Zn$_{5}$SSe$_{4}$ (I-4m2, No. 119)
functional: PET-MAD-S 1.6 (machine-learned potential)
heat of formation: -0.90 eV atom⁻¹

GeC5Si2 (Cm)
functional: PET-OMAD-S (machine-learned potential)
V/N: 9.5 Å³/atom

Pt$_{3}$NiSi$_{4}$ (P2$_{1}$/m, No. 11)
functional: MACE-MPA-0 (machine-learned potential)
V/N: 14.5 Å³/atom

TaNb$_{2}$VC$_{3}$ (R3m, No. 160), neutral Nb vacancy defect (3-fold site), supercell size: 28 atoms, reference: pure elements
functional: PET-MAD-S 1.6 (machine-learned potential)
defect formation energy: 4.03 eV

Ge$_{2}$Si$_{5}$C (I-4, No. 82), Mg substitutional on Si (next to 4 Si), 1 of 20 replaced
functional: WC
remark: doubtful: the moment doesn't fit the electron count, so bands are partly filled on this k-mesh
net spin magnetization integrated over the cell: 0.666 μ_B
maximum local spin moment: 0.032 μ_B

rock-salt BaO (Fm-3m), (110) surface, 11.7 Å film
functional: r2SCAN+D3(BJ)
IP: 2.74 eV
experiment: BaO (Fm-3m): ionisation energy = 5 eV (photoemission threshold)

ε-iron monosilicide(001) surface (P2$_{1}$3, No. 198), 6.6 Å thick film
functional: PBEsol
remark: doubtful
average nearest-neighbor distance ⟨d$_{NN}$⟩: 2.279 Å
slab thickness between the outermost nuclei: 5.133 Å
minimum distance between any two atoms: 2.266 Å

NbFeCoSi(110) surface (F-43m, No. 216), 6.2 Å thick film
functional: LDA
remark: doubtful: it includes the strain energy of another functional's geometry
surface formation energy: 2.37 J m-2

Ge7C (Cm), (010) surface, 9.5 Å film
functional: PBEsol
surface formation energy: 0.87 J m-2

ScIn3N4 (Pm-3m)
functional: PET-OMAD-S (machine-learned potential)
bulk modulus B: 183 GPa

InGaSSe (R3m, No. 160), 2D form, N = 4 layers
functional: rev-vdW-DF2
remark: doubtful
electron affinity: 6.03 eV

SrCdSi$_{3}$ (I4mm, No. 107)
functional: PBE
calculated bandgap: 0.00 eV

2H-carborundum (P6$_{3}$mc, No. 186), with +1.5% equibiaxial strain applied parallel to (0001)
functional: PBE
cell length a: 3.136 Å
length of lattice vector c: 5.072 Å
experiment: unstrained SiC (2H, P63mc): a = 3.076, c = 5.048 Å

Rb$_{2}$SbCl$_{6}$(111) surface (Fm-3m, No. 225), 17.5 Å thick film
functional: PBEsol
N(E) within ~0.2 eV of E$_{F}$: 0.360 states/eV per atom

Al2 Ga1 In1 O6 (#146), neutral Ga(Al) center (site 2 of 2), periodic cell with 40 atoms
functional: HSE06@PBE
calculated largest energy gap near the Fermi level: 4.744 eV
calculated HOMO-LUMO energy gap ΔE$_{HL}$: 4.744 eV

EuCuAs (P6$_{3}$/mmc, No. 194)
functional: LDA
maximum local spin moment: 6.547 μ_B
experiment: ordered moment = 6.95 μB (hexagonal BeZrSi-type, for Eu, 1.5 K, powder neutron diffraction)

Cs$_{2}$CuF$_{6}$ (Fm-3m, No. 225), neutral Cs vacancy defect, 36-atom simulation cell
functional: SCAN
net spin magnetization integrated over the cell: 3 μ_B
maximum local spin moment: 0.485 μ_B

α-cristobalite germanium(IV) oxide(001) surface, 10.8 Å thick film
functional: PBEsol
surface formation energy: 1.54 J m-2

1T-titanium(IV) selenide, 2D form, N = 2 layers
functional: rev-vdW-DF2
work function φ: 5.53 eV

stishovite (silicon(IV) oxide), (110) slab, 8.8 Å thick film
functional: PBE
electron affinity: 4.00 eV
experiment: SiO2 (phase not stated): electron affinity = 0.9 eV

NbWS3Te (P3m1), neutral Te vacancy, under +0.8% of biaxial strain in the (0001) plane (on the ordered crystal's own axes), 24-atom cell, from the pure elements
functional: SevenNet-l3i5 (machine-learned potential)
remark: doubtful: it includes the strain energy of another functional's geometry
defect formation energy: 1.25 eV

FeB-type hafnium monosilicide(100) surface, 13.8 Å thick film
functional: rVV10
work function φ: 3.24 eV

TiTaSi$_{4}$ (Amm2, No. 38), Ge substitutional on Si (site 3 of 4), 5% Ge doping
functional: r2SCAN
cell length a: 3.580 Å
lattice parameter b: 3.540 Å
length of lattice vector c: 13.78 Å
⟨d⟩ from the doped site to its 8 NNs: 2.622 Å
relative change in volume per atom: 0.712 %

α-zirconium(0001) surface (P6$_{3}$/mmc, No. 194), 15.4 Å thick film
functional: SCAN
work function φ: 4.32 eV
experiment: Zr (P63/mmc): work function = 4.13 eV (compact iodide-process wire after prolonged annealing, thermionic emission)